Calculated properties

TaW2Cr (space group Imm2) by PBEsol+DMFT → computed band gap 0.0 eV
La2PtNiB2N2 (space group P-4m2) by MS0 → volume 14 Å³/atom
At4BeZn (space group C2, no. 5) by rVV10 → volume 39 Å³/atom
intermetallic Sc2RhZn (space group P4/mmm, no. 123) by HSE06 hybrid DFT (remark: doubtful) → mean Fermi velocity 5.918 10⁵ m/s
Sr2HfPtO6 (space group C2/m), -1.5% biaxial strain in the (001) plane by GGA-PBEsol → volume 13 Å³/atom
lutetium rhodium hydride (LuRhH6) (space group R-3m, no. 166) by r2SCAN meta-GGA → hole mass (harmonic mean over directions) 0.236 m_e
intermetallic Li2CdSn (space group F-43m, no. 216) by GGA-PBEsol → volume 19 Å³/atom
intermetallic TiNbMo3Al (space group Amm2, no. 38) by BEEF-vdW → density of states within about 0.2 eV of the Fermi level 1.015 states/eV per atom
Sc3CoAl3Ge2 (space group P-62m) by r2SCAN meta-GGA → lattice constant a 6.630 Å, lattice constant c 3.966 Å, density 4.619 g/cm³, mean distance to the nearest neighbour 2.583 Å, shortest distance from Al to its first shell of neighbours 2.509 Å, longest distance from Al to its first shell of neighbours 2.663 Å
1T-Gd2CCl2 (space group P-3m1) by rVV10 (remark: without LO-TO splitting) → highest zone-center phonon frequency 479 cm-1
yttrium gallium nitride (Y4GaN5) (space group Immm, no. 71) by optB88-vdW → mean electron effective mass 0.27 m_e
LaScO3 (space group P-6m2) by r2SCAN+D3(BJ) → mean electronic relative permittivity 3.680, long-wavelength refractive index (mean over directions) 1.918; vs experiment: LaScO3 (Pnma): refractive index = 2.11 (film, ellipsometry at 400 nm)
GeHfO8Sn2 (space group Immm, no. 71) by HSE06 hybrid DFT → computed smallest direct gap 3.325 eV
Co3NiRu4 (space group Im-3m) by GGA-PBEsol → formation energy 0.3 eV/atom
GeK3Se3 (space group C2/m, no. 12) by GGA-PBEsol → mean electronic relative permittivity 4.585, long-wavelength refractive index (mean over directions) 2.141
yttrium scandium indium nitride (Y2ScInN4) (space group I4/mmm, no. 139), 3 GPa by DD-RSH-CAM → computed smallest direct gap 1.601 eV